First-principles data

[revTPSS] Mo₂Zr Laves phase: compression modulus = 203 GPa; vs expt.: bulk modulus = 200.4 GPa (longitudinal and transverse sound velocities)
[revPBE] 211 MAX phase AlTi₂C: compression modulus = 133 GPa; vs expt.: bulk modulus = 144 GPa (polycrystal, ultrasonic speeds of sound)
[BEEF-vdW] dhcp La in P63/mmc: compression modulus = 26 GPa; vs expt.: bulk modulus = 24.3 GPa (300 K)
[LAK] MAX-phase V₂GeC: compression modulus = 195 GPa; vs expt.: bulk modulus = 165 GPa (MAX phase)
[BEEF-vdW] diaspore (AlO(OH)) in Pnma: compression modulus = 133 GPa; vs expt.: bulk modulus = 145.3 GPa (ultrasonics by Haussühl)
[DFT (LDA)] D03 AlFe₃: compression modulus = 235 GPa; vs expt.: bulk modulus = 147 GPa (sound velocities)
[optB88-vdW] rock-salt NbC in Fm3̄m: compression modulus = 300 GPa; vs expt.: bulk modulus = 311 GPa (NaCl type)
[optB88-vdW] body-centered cubic Ta: compression modulus = 199 GPa; vs expt.: bulk modulus = 192 GPa (bcc)
[optB88-vdW] spinel ZnCr2S4 in Fd-3m: compression modulus = 89 GPa; vs expt.: bulk modulus = 96 GPa (300 K, synchrotron powder XRD in a diamond anvil cell with helium)
[PBEsol, Reuss's bound at 300 K, on the crystal relaxed again in that] B2 AlCo in Pm3̄m: compression modulus = 185 GPa; vs expt.: bulk modulus = 162 GPa
[r2SCAN+D3] orthorhombic GaLaO₃ in Pnma: compression modulus = 184 GPa; vs expt.: bulk modulus = 165 GPa (second-order Birch-Murnaghan fit to published V-P data)
[BLYP] hcp Gd: compression modulus = 33 GPa; vs expt.: bulk modulus = 39 GPa
[PET-OMat, Reuss's bound at 300 K, on a structure that the potential relaxed and DFT didn't] YB6 in Pm-3m: compression modulus = 157 GPa; vs expt.: bulk modulus = 165.9 GPa (cubic CaB6-type, 300 K, synchrotron X-ray diffraction in diamond anvil cell)
[r2SCAN+D4, Reuss's bound, as under hydrostatic pressure] stibnite Sb2S3 in Pnma: compression modulus = 23 GPa; vs expt.: bulk modulus = 26.9 GPa
[r2SCANh] cubic perovskite SrGeO₃: compression modulus = 202 GPa; vs expt.: bulk modulus = 203 GPa (powder, synchrotron X-ray diffraction at 22-55 GPa)
[r2SCAN+D3] zircon-type VGdO₄: compression modulus = 138 GPa; vs expt.: bulk modulus = 114.6 GPa (powder, ultrasonic measurements)
[r2SCAN+rVV10] orthorhombic Mg₁₀Si₃O₁₈H₄ in Pnn2: compression modulus = 155 GPa; vs expt.: Mg10Si3O18H4 (superhydrous B, Pnnm): bulk modulus = 153.83 GPa (Hill average of single-crystal elastic constants)
[r2SCAN+D3] chalcopyrite ZnSiP₂: compression modulus = 97 GPa; vs expt.: bulk modulus = 97.5 GPa (powder)
[vdW-DF3-opt2] wurtzite BeO in P6₃mc: compression modulus = 216 GPa; vs expt.: bulk modulus = 224.4 GPa (hexagonal, from single-crystal elastic constants)
[PET-MAD, Reuss's bound at 300 K, on a structure that the potential relaxed and DFT didn't] scheelite WCaO₄: compression modulus = 82 GPa; vs expt.: bulk modulus = 78 GPa
[r2SCAN+rVV10] C16 NiZr₂: compression modulus = 126 GPa; vs expt.: bulk modulus = 119 GPa (CuAl2 type (C16), extrapolated to 0 K)
[r2SCAN, Reuss's bound, as under hydrostatic pressure] CdI2-type CoBr₂: compression modulus = 16 GPa; vs expt.: bulk modulus = 24.9 GPa
[DFT-HSE06] epsilon-FeSi in P2₁3: compression modulus = 150 GPa; vs expt.: bulk modulus = 173 GPa (B20, ultrasonic spectroscopy)
[BEEF-vdW] NaI in Fm-3m: compression modulus = 16 GPa; vs expt.: bulk modulus = 15.1 GPa (rocksalt, 293 K)